## tungsten gallium phosphide (W2GaP) [P4mm, #99]
r2SCAN meta-GGA results
ΔH_f: -0.1 eV atom⁻¹

## Ta3WCo2 [Fmm2], -1.5% biaxial strain in the (001) plane
HSE06 hybrid DFT results
remark: without LO-TO splitting
highest phonon wavenumber at q = 0 (without LO–TO splitting): 376 cm-1

## AgAl2AsSe2 [I-4m2, #119]
optB88-vdW results
remark: doubtful
orientationally averaged effective hole mass (harmonic average): 0.310 m0

## MnP-type WP [Pnma, #62]
DFT (PBEsol) results
electron-phonon coupling strength λ: 0.431
300 K electron mean free path: 4.919 nm
experiment: electron–phonon coupling constant 0.453 (single crystal, by McMillan's formula, McMillan formula)

## zinc indium aluminum sulfide (Zn3InAlS6) [R3m, #160], constrained to the Zn3GaAlS6 lattice
HSE06+D3(BJ) results
calculated min. direct gap: 1.166 eV

## AgAl [I41/amd], on the lattice of AgIn
HSE06 hybrid DFT results
density of electronic states g(E) within roughly 0.2 eV on either side of the Fermi level: 0.372 states/eV per atom

## sodium gold telluride (Na3AuTe2) [R-3c, #167]
DFT (PBEsol) results
ΔH_f: -0.7 eV atom⁻¹

## yttrium gold telluride (Y2Au2Te) [P-6m2, #187]
HSE06 hybrid DFT results
lowest zone-center optical phonon frequency (negative if imaginary): 46.04 cm-1